First-principles data

We ran MACE-MPA-0 (machine-learned potential) on Li6O2BrCl (space group P4/mmm) (1 + 1 superlattice) and found that its volume is 12.4 A^3/atom. When InGaSb2 (space group P3m1) is calculated with PET-OMat-S (machine-learned potential), the volume is 33.4 A^3/atom. When La2Pt4AlGeSi2 (space group P21/m) (2/2 SL) is calculated with DFT (PBE), the volume is 19.2 A^3/atom. We ran DFT (PBE) on LaYNi2C4 (space group Pmm2) (1/1 SL) and found that its volume is 13.2 A^3/atom. When CuNi (space group P4/mmm) (3/3 SL) is calculated with PET-OMat-S (machine-learned potential), the volume is 11.2 A^3/atom. When CsLuSe2 (space group R-3m) is calculated with LAK, the volume is 32.3 A^3/atom. We ran PET-OMat-S (machine-learned potential) on rock-salt HgO (space group Fm-3m) and found that its volume is 15.0 A^3/atom. In experiments on HgO (Imm2), the volume is 16.13 Å³/atom (diffraction). We ran optB86b-vdW on CdZn3SeSTe2 (space group P3m1) (3/3 SL) and found that its volume is 26.4 A^3/atom. When CoRh (space group P4/nmm) (2 + 2 superlattice) is calculated with PET-OMat-S (machine-learned potential), the volume is 12.6 A^3/atom. When Cd2TeSe (space group P4/nmm) (4 + 4 superlattice) is calculated with DFT (PBE), the volume is 26.3 A^3/atom. We ran PET-OMat-S (machine-learned potential) on BaPtAl (space group P-6m2) and found that its volume is 27.7 A^3/atom. When CdZnSeS (space group P-4m2) (4 + 4 superlattice) is calculated with Stillinger-Weber (force field), the volume is 23.7 A^3/atom.